GGA-PBEsol gives ScNiO3 (space group R3) (remark: doubtful: the cells may be in different spin or electronic states, so their differences needn't come from the stated change) a magnetic moment per atom of 0.06 Bohr magnetons per atom.
HSE predicts that CaMgAgN (space group F4̄3m, no. 216) (remark: doubtful: the gap is so narrow that the bands may be crossed or inverted) has a calculated smallest valence-to-conduction band gap at the same k-point of 0.099 eV.
GGA-PBEsol gives Ge3Si3N8 (space group Pm) (+4.5% shear strain between [100] and [010]) a calculated band gap Eg of 3.23 eV.
GGA-PBEsol gives B1 CrN (remark: not the ground state) a C44 of 62.91 GPa, a maximum local spin moment of 1.931 Bohr magnetons, a polycrystalline transverse sound velocity of 3.800 km/s and a θD^el of 621.8 K. As measured, it has an ordered moment of 2.4 μB (for Cr, in the orthorhombic phase below the Néel point, by neutron diffraction).
PET-OMAD-S (machine-learned potential) gives Ag2CuSn (space group P21/m) (+3% biaxial strain in the (100) plane) a volume per atom of 17.0 Å³ per atom.
PBEsol+U predicts that HfZr2TiSe8 (space group I-42m) (remark: doubtful) has a conduction-band effective mass of 0.90 m0.
GGA-PBE predicts that TiTaGeSi3 (space group C2) (-2.4% biaxial strain in the (100) plane) has a maximum first-shell bond length around silicon of 3.299 angstrom and a strain along the (100) plane normal of 1.084 %.
r²SCAN+D3(BJ) predicts that 6H-SiC (relaxed from P63mc polymorph 1) has a volume per atom of 10.2 Å³ per atom. In the lab, it shows a volume of 10.36 Å³/atom (6-layer polytype, diffraction).
PBE+D3(BJ) gives ordered AlSe₀.₅S₀.₅ (space group P2₁/m, no. 11) a calculated band gap Eg of 1.49 eV.
DFT-LDA predicts that an atomically thin sheet of HfSnS₄ (uniaxially strained by +3% along a shortest lattice vector) has an E_vac − E_CBM of 6.43 eV.
GGA-PBE gives Ba₂MgNi₄Ge₄ (space group Cmcm, no. 63) an a-axis lattice constant of 10.77 angstrom, a lattice parameter b of 6.979 angstrom and a unit-cell parameter c of 11.26 angstrom.
HSE predicts that ordered Hf₀.₅Zr₀.₅O₂ (space group Pc, no. 7) (biaxially strained by -1% in the (001) plane) has a calculated band gap Eg of 5.75 eV.
PW91 gives NbAs (space group I4₁md, no. 109) (biaxially strained by +1% in the (110) plane) a volume per atom of 18.0 Å³ per atom. Measurements on unstrained NbAs (I41md) find a volume of 17.39 Å³/atom (diffraction).
AM05 predicts that As₂Pb₂O₇ (space group Fd3̄m, no. 227) (remark: doubtful) has a near-Fermi-level density of states (DOS, window half-width ≈ 0.4 eV) of 0.307 states/eV per atom.
SevenNet-0 (machine-learned potential) gives Sb₂GaAs₃ (space group P3m1, no. 156) a volume per atom of 30.5 Å³ per atom.
EAM (force field) gives TaWCo₆ (space group P6̄m2, no. 187) a C11 of 128.0 GPa, a C12 of 387.9 GPa, a C13 of 144.1 GPa, a C33 of 355.1 GPa and a C44 of 47.17 GPa.
GGA-PBEsol predicts that Ga₂AlPAs₂ (space group C2, no. 5) (biaxially strained by +2.25% in the (001) plane) has a maximum first-shell bond length around arsenic of 2.473 angstrom and a strain along the (001) plane normal of -2.157 %.
GGA-PBEsol gives GeSi₃C₃Sn (space group P3m1, no. 156) (pressure: 12 GPa) a near-Fermi-level density of states (DOS, window half-width ≈ 0.2 eV) of 0.186 states/eV per atom.
GGA-PBEsol gives Ti₂CrAg₂ (space group I4/mmm, no. 139) (pressure: 7.5 GPa) a near-Fermi-level density of states (DOS, window half-width ≈ 0.2 eV) of 0.777 states/eV per atom, a spin polarization ratio near the Fermi energy of 16.79 % and a maximum local spin moment of 3.280 Bohr magnetons.
PBE+D3(BJ) predicts that GaTaS2Se2 (space group P2/m) has a volume per atom of 21.4 Å³ per atom.
GGA-PBE gives GeSi₆C₆Sn (space group R3m, no. 160) (ε_[112̄0] = +1%, uniaxial) a calculated band gap Eg of 0.00 eV.
HSE06@PBE predicts that ordered Cd₀.₅Mg₀.₅Cl₂ (space group C2/m, no. 12) has a calculated smallest valence-to-conduction band gap at the same k-point of 5.445 eV.
TPSS gives IrCo (space group R-3m) a calculated band gap Eg of 0.00 eV.
SevenNet-0+D3(BJ) (machine-learned potential) predicts that GaAl₂B₃N₆ (space group Cm, no. 8) (ε_[100] = -3%, uniaxial) has a volume per atom of 8.1 Å³ per atom.
GGA-PBE gives BaZn₂B₂ (space group I4/mmm, no. 139) (remark: without LO-TO splitting) a top zone-centre optical mode of 422 cm^-1.
GGA-PBE predicts that Zn₃Ge₂ (space group P4/mbm, no. 127) (pressure: 12 GPa) has an a-axis lattice constant of 6.519 angstrom, a unit-cell parameter c of 3.707 angstrom, a theoretical density of 7.197 g/cc, an average distance from each atom to its closest neighbor of 2.539 angstrom, a shortest bond length from Zn to its first coordination sphere of 2.531 angstrom and a maximum first-shell bond length around zinc of 2.741 angstrom.
GGA-PBEsol gives a sheet of Al2BN3 an E_vac − E_CBM of 2.09 eV.
r²SCAN+rVV10 gives MnPtAgAl (space group F4̄3m, no. 216) a magnetic moment per atom of 1.04 Bohr magnetons per atom.
SevenNet-l3i5 (machine-learned potential) gives Li₆CS (space group P6̄m2, no. 187) a bulk modulus B of 41 GPa.
GGA-PBEsol predicts that Tl₂FBr (space group P4/mmm, no. 123) has a ΔEf of -1.07 eV atom⁻¹.
HSE06@PBE predicts that orthorhombic perovskite BaPbO₃ has a calculated smallest valence-to-conduction band gap at the same k-point of 0.504 eV.
GGA-PBEsol predicts that CaHoPd₂ (space group Fm3̄m, no. 225) (biaxially strained by +1.5% in the (001) plane) (remark: not the ground state) has a volume per atom of 21.0 Å³ per atom.